| compound | space group | system | method | V/N [Å3/atom] | expt. |
|---|---|---|---|---|---|
| ZrMnSe3 | No. 62 | - | r2SCAN+rVV10 | 23.1 | - |
| Ga8Si | No. 13 | - | r2SCAN | 19.6 | - |
| SnZrSiO6 | No. 74 | - | r2SCAN+rVV10 | 11.2 | - |
| WMn2Cu2Te6 | No. 113 | - | r2SCAN+rVV10 | 28.1 | - |
| BaCa2O3 | P3 | - | r2SCAN | 16.6 | - |
| Mo2O3 | P4/mbm | no spin | r2SCAN | 13.4 | - |
| LiCoBr2F | Ibam | - | r2SCAN+U | 22.7 | - |
| VSF | No. 2 | - | r2SCAN+rVV10 | 14.9 | - |
| Cr2GeC | P63/mmc | - | r2SCAN | 11.8 | - |
| Ta2BeO6 | No. 155 | - | r2SCAN | 11.0 | - |
| CuO | Pbam | - | r2SCAN+U | 10.4 | CuO (C2/c): volume = 10.13 Å³/atom (diffraction) |
| VNbS3 | No. 147 | - | r2SCAN+rVV10 | 17.3 | - |
| NiYCaF7 | No. 4 | - | r2SCAN+U | 12.6 | - |
| InPdF5 | No. 5 | - | r2SCAN | 14.2 | - |
| InVTe3 | P21/m | - | r2SCAN+rVV10 | 30.6 | - |
| Ga2Hf2N | No. 164 | - | r2SCAN | 15.6 | - |
| LiH | F-43m | - | HSEsol | 9.6 | LiH (Fm-3m): volume = 8.45 Å³/atom (diffraction) |
| GaZn2Sc | No. 63 | - | r2SCAN | 16.6 | - |
| NbSn2Te6 | No. 3 | - | r2SCAN+rVV10 | 30.7 | - |
| LaAgMgSe3 | C2/m | - | r2SCAN+rVV10 | 23.9 | - |
| Bi2SiSe5 | No. 2 | - | r2SCAN+rVV10 | 28.3 | - |
| GaMoSi | No. 43 | - | r2SCAN | 14.3 | - |
| BiY2O5 | No. 2 | - | r2SCAN+rVV10 | 14.3 | - |
| MnZrScB6 | No. 55 | - | r2SCAN | 9.3 | - |
| NiHfSe4 | P-3m1 | - | r2SCAN+rVV10 | 21.5 | - |
| Ru2HfSe6 | No. 6 | - | r2SCAN+rVV10 | 20.4 | - |
| Mg2OF2 | No. 166 | - | r2SCAN+rVV10 | 10.6 | - |
| Sn3O4 | P21/c | - | r2SCAN+rVV10 | 16.1 | - |
| CrGa2Te4 | No. 164 | - | r2SCAN+rVV10 | 29.5 | - |
| In2Na3 | No. 213 | - | r2SCAN | 27.8 | - |
| Be2Cu3O5 | No. 131 | - | r2SCAN+U | 9.1 | - |
| CuZrSbO5 | P21/c | - | r2SCAN+rVV10 | 11.6 | - |